Mg2Si in Fm-3m, (110) surface, 9.0 Å film
functional: r²SCAN+D3(BJ)
ionization potential: 3.98 eV

Ti2HfCN2 in I4/mmm, neutral H interstitial (H_i), pure-element reservoirs, 30-atom supercell
functional: SCAN
remark: doubtful: it includes the strain energy of another functional's geometry
E_f: 1.57 eV

W4S7Se in Cm, S-site Cl (ClS) (site 4 of 7), site fraction 1/14
functional: PBE+D3(BJ)
unit-cell edge length a: 25.12 angstrom
lattice constant b: 3.166 angstrom
cell parameter along the c axis: 5.479 angstrom
average distance from the impurity site to the 3 nearest atoms: 2.524 angstrom
ΔV_atom/V_atom: -0.040 %

Ge9Si in R3m, Ge-site P (PGe) (site 8 of 9), x_P = 11.1%
functional: DFT (PBE)
calculated HOMO-LUMO gap: 0.000 eV

2H-SnS2
functional: PBE+D3(BJ)
volume: 22.6 A^3/atom

magnesium scandium platinum silicide MgScPtSi in P63mc
functional: DFT (PBEsol)
formation energy from the elements: -0.77 eV atom⁻¹

Ca2ZnCoSi4O12 in C2
functional: HSEsol
magnetization M: 0.15 Bohr magnetons per atom

InAl2AsSb2 in I-4m2, neutral Sb-on-Al antisite defect (SbAl), pure-element reservoirs, 30-atom supercell
functional: SevenNet-0 (machine-learned potential)
E_f: 1.06 eV

Te in P3121, (0001) slab, thickness t = 6.0 Å
functional: DFT-LDA
surface formation energy: 0.30 J m⁻²

NaCl-type SnSe, (001) slab, thickness t = 8.9 Å
functional: DFT-LDA
ionization potential: 4.24 eV
expt.: SnSe (orthorhombic (GeS-type, Pnma)): ionisation energy 4.92 eV ((100) face, XPS secondary cut-off)

Ge3N4 in I-43d, N-site C (CN), x_C = 12.5%
functional: DFT (PBEsol)
remark: doubtful: the moment doesn't fit the electron count, so bands are partly filled on this k-mesh
calculated largest gap near EF: 0.267 eV
calculated HOMO-LUMO gap: 0.000 eV

manganese arsenide MnAs in Pnma, (001) slab, thickness t = 8.9 Å
functional: rev-vdW-DF2
E_vac − EF: 4.88 eV